| Compound | Symmetry | Case | Theory | Remark | Result | observed |
|---|---|---|---|---|---|---|
| LiCd2AlSe4 | I-4, tetragonal | - | HLE16 | - | direction-averaged hole mass mh (harmonic mean) 0.723 mₑ | - |
| MgLaYAl | F-43m, cubic | - | LAK | - | formation energy from the elements -0.33 eV/atom | - |
| Cu2InAlS2Se2 | C2 | - | HSE | - | calculated energy band gap 1.79 eV | - |
| Y3BiO4Se2 | Amm2, orthorhombic | - | mBEEF | - | effective mass of electrons 0.96 mₑ | - |
| NbWMoC3 | Amm2, orthorhombic | - | GGA-PBEsol | - | formation energy from the elements -0.21 eV/atom | - |
| CoPdSn4 | P4/mmm, tetragonal | - | HSE03 | - | lowest optical-branch frequency at the BZ center (negative for an imaginary mode) 76.65 cm⁻¹ | - |
| YNiHgSi2 | I-4m2 | - | LDA | - | V/N 16.4 Å³/atom | - |
| monoclinic Bi2O3 | - | at 5 GPa | HSE | - | calculated energy band gap 3.13 eV | Bi2O3 (P21/c): optical gap 2.79 eV (at an unstated temperature, by diffuse reflectance, on a powder of microrods) |
| Mg2TiGeO6 | C2/m, monoclinic | - | LDA+U | - | calculated energy band gap 2.54 eV | - |
| In3Al2P2As3 | R3m, rhombohedral | +1% biaxial strain in the (0001) plane, other dimensions held | GGA-PBEsol | without LO-TO splitting | highest-frequency Γ mode without LO–TO splitting 420 cm⁻¹ | - |
| NaAg2ScCl6 | R-3, rhombohedral | -1% uniaxial strain along [1-100] | r²SCAN | - | static k value 9.7 | - |
| CaMg2Se3 | P-3m1, trigonal | - | PBEsol+D3 | - | V/N 21.8 Å³/atom | - |